Calculated properties

monoclinic K2CaCl4 in C2/m, No. 12 | DFT (r2SCAN) | volumetric mass density: 2.142 g/cc | average nearest-neighbor distance ⟨dNN⟩: 2.853 Å | cell parameter a: 13.35 Å | b-axis lattice constant: 4.073 Å | unit-cell parameter c: 8.491 Å | conventional unit cell angle β: 119.1 °
Cu2SnSb in P-6m2 | TM | volume per atom: 18.4 Å3/atom
trigonal SrPtWO6 in P312, No. 149 | hybrid DFT (HSE06) | calculated direct band gap: 3.477 eV
rhombohedral ordered Ge0.125Si0.875 in R3, No. 146 | DFT (r2SCAN) | volumetric mass density: 3.002 g/cc | average nearest-neighbor distance ⟨dNN⟩: 2.330 Å | cell parameter a: 9.448 Å | unit-cell parameter c: 5.779 Å | average distance from the Ge site to its 5 nearest neighbors: 2.618 Å
monoclinic Zr2NiPb in P21/m, No. 11, lattice fixed to that of Zr2NiGe | hybrid DFT (HSE06) (remark: without LO-TO splitting) | highest phonon wavenumber at q = 0 (without LO–TO splitting): 256 cm^-1
monoclinic PtSSe in C2/m, No. 12, (100) in-plane biaxial strain of +2.4% | HSE06+D3(BJ) | calculated band gap: 0.78 eV
monoclinic Mo3S5Se in Cm, No. 8 | optB88-vdW (remark: doubtful: it includes the strain energy of another functional's geometry) | ΔHf: -0.85 eV per atom
MoPt2-type VPt2, (001) in-plane biaxial strain of -1% | PET-MAD-S 1.6 (machine-learned potential) | strain energy: 3.661 meV atom⁻¹ | mean in-plane normal stress in the tension-positive convention: -4.100 GPa
thortveitite-type In2Ge2O7 in C2/m | DFT (r2SCAN) (remark: without LO-TO splitting) | highest phonon wavenumber at q = 0 (without LO–TO splitting): 1020 cm^-1
rhombohedral YMn2Cu in R3m, No. 160, lattice fixed to that of YMn2Zn | AM05 | calculated band gap: 0.00 eV
Ba2Zn2AsSbF2 in P4mm, -1.5% uniaxial strain along [100] | PET-MAD-S 1.6 (machine-learned potential) | volume per atom: 22.6 Å3/atom
monoclinic barium metatitanate in P21/m, No. 11 | DFT-PBEsol | volume per atom: 17.5 Å3/atom [experiment: BaTiO3 (R3m): volume = 12.84 Å³/atom (diffraction)]